trigonal TaNb2SiC4 (#156), P3m1 ordering, 20% unlike pairs
functional: DFT (PBEsol)
volume: 13.0 Å³/atom

hexagonal Sb2Te (P-3m1), +3% uniaxial strain along [11-20]
functional: r²SCAN+D3(BJ)
volume: 31.9 Å³/atom

monoclinic La4PdO7 (#12), uniaxial [100] strain of -1.5%
functional: r2SCAN meta-GGA
volume: 15.4 Å³/atom
experimental value: unstrained La4PdO7 (C2/m): volume 15.51 Å³/atom (diffraction)

cubic NbCoNiAl (#216)
functional: DFT (PBEsol)
volume: 12.8 Å³/atom

monoclinic Sr3Cd2SnGe (#12)
functional: DFT (PBEsol)
remark: doubtful: it relaxed to a cell whose proportions differ from the given one's by over 8%
volume: 31.1 Å³/atom

tetragonal Pb4MnSe2Te3 (#107), biaxial ε∥ = +2.4%, (001) plane
functional: r²SCAN+rVV10
remark: not the ground state
volume: 31.7 Å³/atom

trigonal WMo2TiSe8 (#156), uniaxial [11-20] strain of +3.6%
functional: HSE06+D3(BJ)
volume: 19.7 Å³/atom

IrNi5 (C2/m), +0.8% uniaxial strain along [001]
functional: PET-OMat-S (machine-learned potential)
volume: 11.5 Å³/atom

monoclinic Sr4MgZnSb4 (#8), biaxial ε∥ = +0.75%, (001) plane
functional: r2SCAN meta-GGA
volume: 33.6 Å³/atom

orthorhombic Hf4Zr2FeAs2 (#38), uniaxial [010] strain of -2%
functional: HSE06 hybrid DFT
volume: 18.7 Å³/atom

β-acetonitrile (C2H3N), uniaxial [010] strain of +4.5%
functional: HSE06+D3
volume: 10.3 Å³/atom
experimental value: unstrained C2H3N (Cmc21): volume 10.74 Å³/atom (206 K, diffraction)

epsilon-FeSi (#198)
functional: r2SCAN meta-GGA
volume: 10.7 Å³/atom

NbSn (R-3m)
functional: DFT (PBEsol)
volume: 19.6 Å³/atom

monoclinic NbRu3O8 (#12)
functional: BEEF-vdW
volume: 11.2 Å³/atom

trigonal Ti3TaAl2C2 (#156)
functional: PET-OMAD-S (machine-learned potential)
volume: 13.7 Å³/atom

orthorhombic SrV10O15 (#64), uniaxial [010] strain of +3%
functional: r2SCAN meta-GGA
volume: 10.5 Å³/atom
experimental value: unstrained SrV10O15 (Cmce): volume 10.29 Å³/atom (diffraction)